AgBTe2 in I-42d by HSE06+D3 → theoretical band gap 1.6 eV
Pt4Cu2SiB2S10 in P2221, (130)-oriented surface by DFT (r2SCAN) → surface energy 0.8 J/m²
Al2ZnNi3 in P-3m1, spin-orbit: if heavy by phonons alone in r²SCAN, at 300 K → phonon-limited resistivity at 300 K in r2SCAN, with any correction for spin-orbit coupling 6.30 μΩ cm, mean free path of electrons at 300 K in r2SCAN, with any correction for spin-orbit coupling 14.4 nm
α-GeS by r²SCAN+D4 → density 4.14 g/cm³, energy above competing phases 35 meV/atom; vs experiment: density = 4.2 g/cm³ (orthorhombic, B16 type)
Ir3Y2Ge5 in P4mm by DFT (r2SCAN) → theoretical band gap 0.0 eV; vs experiment: Ir3Y2Ge5 (Ibam): band gap = 0 eV (a metal, no gap)
Ga2PtO5 in C2/c by hybrid DFT (HSE06) → magnetic moment 0.0 μB per atom
Pb2HfO4 in P42/mbc by r²SCANh → electronic permittivity 4.52, lowest optical vibration at Γ 36 cm⁻¹, highest vibration at Γ, with the longitudinal shift 661 cm⁻¹
Ruddlesden-Popper TiSr2O4 by hybrid DFT (HSE06) → theoretical band gap 3.6 eV; vs experiment: band gap = 3.25 eV (powder, photoelectrochemical photocurrent spectrum)
δ-GeS2, (100)-oriented surface by r²SCAN+rVV10 → surface energy 0.6 J/m²
AlGaIn2SiTe4 in P1, temperature: 600, bands: hse06, carriers: electrons, doping: 19 by phonons at Γ and the response to a field (r²SCAN+rVV10) → static permittivity, as AMSET was given it 12.1, polar phonon's effective energy 22 meV
ZnNiErSi2 in P4/nmm by DFT (r2SCAN) → density 7.47 g/cm³, energy above competing phases -4 meV/atom, states at Fermi level 0.26 per eV per atom
ZrSeS2 in P21/m, carriers: electrons by HSE06 with spin-orbit coupling where it matters, over all directions → electron effective mass 0.59 electron masses
Nb5C4O in R-3m by DFT (r2SCAN) → theoretical band gap 0.0 eV
BaSiO3 in C2/c, temperature: 300 by Boltzmann equation in PET-MAD, on a structure that the potential relaxed and DFT didn't → mean lattice thermal conductivity at 300 K by the Boltzmann equation in a learned potential 2.50 W/(m K), lattice thermal conductivity in its best direction at 300 K by the Boltzmann equation in a learned potential 3.06 W/(m K), lattice thermal conductivity in its worst direction at 300 K by the Boltzmann equation in a learned potential 2.19 W/(m K), ratio of the best direction's lattice thermal conductivity to the worst's at 300 K by the Boltzmann equation in a learned potential 1.39, mean lattice thermal conductivity with one isotope of each element at 300 K by the Boltzmann equation in a learned potential 2.50 W/(m K), mean width of the phonons, as a share of their frequency, at 300 K by the Boltzmann equation in a learned potential 2.06 %
Cu3Sc7Ge4W12S42 in P1, (001)-oriented surface by DFT (r2SCAN) → surface energy 0.1 J/m²
Ba2SbF7 in P21/c by r²SCAN+rVV10 → shear modulus 27 GPa, Young's modulus 68 GPa
LuTaB4 in P6/mmm, (11-24) surface by DFT (r2SCAN) → surface energy 2.8 J/m²
Nb3ScO6 in P6322 by SCAN → formation energy -3.0 eV per atom
KAsTeS in Cc by r²SCAN+rVV10 → volume 31 Å³ per atom
AlSbO4 in Cmmm, temperature: 300 by Boltzmann equation in PET-MAD, on a structure that the potential relaxed and DFT didn't → mean lattice thermal conductivity at 300 K by the Boltzmann equation in a learned potential 40.88 W/(m K), lattice thermal conductivity in its best direction at 300 K by the Boltzmann equation in a learned potential 55.21 W/(m K), lattice thermal conductivity in its worst direction at 300 K by the Boltzmann equation in a learned potential 26.83 W/(m K), ratio of the best direction's lattice thermal conductivity to the worst's at 300 K by the Boltzmann equation in a learned potential 2.06, mean lattice thermal conductivity with one isotope of each element at 300 K by the Boltzmann equation in a learned potential 41.30 W/(m K), mean width of the phonons, as a share of their frequency, at 300 K by the Boltzmann equation in a learned potential 0.79 %
Ta2As in Pnnm by r²SCAN+rVV10 → magnetic moment 0.0 μB per atom
ZnSi2S in R3m, temperature: 300 by Boltzmann equation in PET-MAD, on a structure that the potential relaxed and DFT didn't → mean lattice thermal conductivity at 300 K by the Boltzmann equation in a learned potential 22.86 W/(m K), lattice thermal conductivity in its best direction at 300 K by the Boltzmann equation in a learned potential 24.67 W/(m K), lattice thermal conductivity in its worst direction at 300 K by the Boltzmann equation in a learned potential 19.25 W/(m K), ratio of the best direction's lattice thermal conductivity to the worst's at 300 K by the Boltzmann equation in a learned potential 1.28, mean lattice thermal conductivity with one isotope of each element at 300 K by the Boltzmann equation in a learned potential 24.15 W/(m K), mean width of the phonons, as a share of their frequency, at 300 K by the Boltzmann equation in a learned potential 0.79 %
ordered Mg0.5Cd0.5Sb in P212121, temperature: 300, bands: hse06, carriers: electrons, doping: 19 by r²SCAN's bands fitted to HSE06's (with spin-orbit coupling) → band gap of the bands used, in HSE06 with spin-orbit coupling 0.79 eV
Pt2PdZr in P4/mmm, spin-orbit: if heavy by the Boltzmann equation for a metal (r²SCAN, scaled by Ziman's formula, with PBEsol's spin-orbit correction) → phonon-limited resistivity at 77 K by Ziman's formula in r2SCAN, with any correction for spin-orbit coupling 2.24 μΩ cm
NiCl2O6 in P21, temperature: 300 by hybrid DFT (HSE06) → share of the heat-carrying phonons' scattering that is by four-phonon collisions at 300 K by the Boltzmann equation in HSE06 44.9 %, free path beyond which half of the heat is carried at 300 K by the Boltzmann equation in HSE06 14.7 nm
AuNi2AgCs4O8 in Cm by r²SCAN+U (remark: the magnetic order is undecided) → magnetic moment 0.1 μB per atom
GeSi2Sb in R-3m by r²SCAN+D4 → shear modulus 26 GPa, Young's modulus 63 GPa
MgGeN2 in I-42d by evGW0 → theoretical band gap 4.6 eV; vs experiment: MgGeN2 (Pna21): band gap = 4.28 eV (film, optical transmittance)
CuHo2Ge3 in P3m1 by DFT (r2SCAN) → density 8.58 g/cm³, energy above competing phases 97 meV/atom, states at Fermi level 0.31 per eV per atom
RuCoFe2 in Fm-3m, (110)-oriented surface by DFT (r2SCAN) → work function 4.7 eV
PrNaP2S6 in P21/c by hybrid DFT (HSE06) (remark: 4f levels left out) → theoretical band gap 3.8 eV
Ba2BiO4 in I4/mmm, (211) surface by DFT (r2SCAN) → surface energy 0.5 J/m²